First-principles data

Sr2MnAsO6 (I4/m, tetragonal), V_Mn^0 center, 40-atom supercell by EV93 -> total magnetic moment per cell 8.998 Bohr magnetons, maximum local spin moment 2.733 Bohr magnetons
Ba4GaO (Pmn2_1, orthorhombic), (100) surface plane, 10.6 Å thick layer by HSE06 hybrid DFT -> electron work function 1.8 eV
CaZr5N6, (010) film, about 15 Å thick ({110} on the underlying cubic axes) by HSE06 hybrid DFT -> electron work function 2.6 eV
WMo11 (Immm, orthorhombic), V_Mo^0 center (site 5 of 5), 24-atom supercell by HSE06 hybrid DFT -> electronic DOS in a window of about ±0.4 eV centered on the Fermi energy 0.519 states/eV per atom
La2BiSbO8 (C2, monoclinic) by TM (remark: doubtful) -> reciprocal of the direction-averaged inverse hole effective mass 1.952 m_0
Au2Al, (110) slab, about 8 Å thick, with indium in place of the outermost aluminum by HSEsol -> electron work function 4.3 eV
mu-Ta6Ni7 by EAM (force field) -> bulk modulus K 163 GPa
Nb2RuAl3, (10-10) slab, approximately 13 Å thick, indexed in the unit cell of the ordered structure by GGA-PBEsol -> electron work function 4.1 eV
Zr2TiC2 (C2/m, monoclinic), V_C^0 center (next to 1 Ti and 5 Zr), 30-atom supercell, referenced to the pure elements by GGA-PBEsol -> ΔEf 2.2 eV
ZrAgAl (P6_3/mmc, hexagonal), Zn_Al center, site fraction 1/12 by DFT-LDA (remark: doubtful: it includes the strain energy of another functional's geometry) -> energy of substitution 0.3 eV
Ca3Pt6PdB2 (C2/m), Au substituting for Pt, 1 in 18 by r2SCAN+rVV10+SOC (remark: doubtful: it includes the strain energy of another functional's geometry) -> energy of substitution 0.8 eV
HfAlC2 (P4/mmm, tetragonal), Zn_Al center, site fraction 1/8 by r2SCAN+SOC -> electronic DOS in a window of about ±0.4 eV centered on the Fermi energy 0.494 states/eV per atom
La2Pd6P (R-3m), (0001) surface, 22.6 Å film by r2SCAN meta-GGA -> electron work function 4.1 eV
BaCuCoF6 (C2, monoclinic) by GGA-PBEsol -> calculated band gap Eg 0.2 eV
ScGa2Al3N6 (P3m1, trigonal), O_N center (site 4 of 6), site fraction 1/18 by r2SCAN meta-GGA -> unit-cell parameter a 3.181 Å, c lattice constant 15.69 Å, average bond length at the dopant site (4 nearest neighbors) 2.044 Å, volumetric strain based on volume per atom 0.792 %
In6AlP7 (R3m, rhombohedral), Zn_In center (site 4 of 6), 5.56% Zn doping by HSE06 hybrid DFT -> calculated largest Eg near the Fermi energy 1.557 eV, calculated highest occupied to lowest unoccupied eigenvalue gap 0.000 eV
Hf3Ti5Co4Au4 (Cm) by GGA-PBEsol -> cell volume per atom 16 A^3/atom
MgScCu2Ga2 (P-3m1, trigonal), (11-20) surface plane, 6.4 Å thick layer by GGA-PBEsol -> γ_surf 1.5 J m⁻²
galena (lead sulfide) (Fm-3m, cubic) by HSE06 hybrid DFT -> calculated largest Eg near the Fermi energy 0.753 eV, calculated highest occupied to lowest unoccupied eigenvalue gap 0.753 eV [measured: band gap 0.41 eV (direct)]
YAu8Al2 (C2/m, monoclinic) by GGA-PBEsol -> formation energy from the elements -0.4 eV atom⁻¹
TiPt2CuAl2 (P2/m, monoclinic), (110) surface plane, 7.5 Å thick layer by r2SCAN meta-GGA -> γ_surf 1.2 J m⁻²
Nb2RhAl3 (P6_3/mmc, hexagonal) by r2SCAN meta-GGA -> electronic DOS in a window of about ±0.4 eV centered on the Fermi energy 0.554 states/eV per atom
chalcopyrite zinc germanium nitride, (110) surface plane, 8.0 Å thick layer by HSE06 hybrid DFT -> calculated band gap Eg 2.6 eV [measured: bulk ZnGeN2 (Pna21): band gap 3.42 eV (powder)]
Ti2TaAl3 (Cmmm), (010) surface, 11.9 Å film by r2SCAN meta-GGA -> electronic DOS in a window of about ±0.2 eV centered on the Fermi energy 0.675 states/eV per atom